Calculated properties

Mo$_2$Ta$_2$C$_3$ (C2/m, no. 12) by r2SCAN -> mean atomic volume 11.9 Å3/atom
CuBaGe$_3$ (Fmm2, no. 42) by PBEsol -> mean atomic volume 20.5 Å3/atom
Co$_5$Rh$_3$Ru (Fmm2, no. 42) by r2SCAN -> mean atomic volume 12.5 Å3/atom
Y$_3$N$_2$ (R$\bar{3}$m, no. 166) by PET-OMat-S (machine-learned potential) -> mean atomic volume 18.6 Å3/atom
Sn$_4$Au$_2$Sr$_3$ (C2/m, no. 12) by MACE-MPA-0 (machine-learned potential) -> mean atomic volume 29.3 Å3/atom
Ag$_8$LaTe$_6$ (R$\bar{3}$, no. 148) by r2SCAN -> mean atomic volume 27.4 Å3/atom
CoMg₃Rh₃Ti (I2₁2₁2₁) by PBEsol -> mean atomic volume 14.1 Å3/atom
L12 Ni$_3$Ge by PET-OMat-S (machine-learned potential) -> mean atomic volume 11.4 Å3/atom
FeSi-type OsSi by TM -> mean atomic volume 13.2 Å3/atom; vs experimental value: volume = 13.22 Å³/atom (diffraction)
LiGaSSe (Cc) by HSE06 -> mean atomic volume 21.7 Å3/atom
SnCd$_2$K$_2$Rb$_2$Si (Amm2, no. 38) by PBEsol -> mean atomic volume 36.1 Å3/atom
CdZnN$_{12}$ (P1, no. 1) by HSE06 -> mean atomic volume 16.0 Å3/atom
RuCuAg$_2$Co$_2$ (C2/m, no. 12) by PBEsol -> mean atomic volume 13.5 Å3/atom
AlAg$_2$Ba (P6$_3$/mmc, no. 194) by PBEsol -> mean atomic volume 25.9 Å3/atom
CaMgGe (Pnma) by r²SCAN+rVV10 -> mean atomic volume 22.9 Å3/atom
Ru$_2$MgCaO$_6$ (P312, no. 149) by PBEsol (remark: not the ground state) -> mean atomic volume 12.0 Å3/atom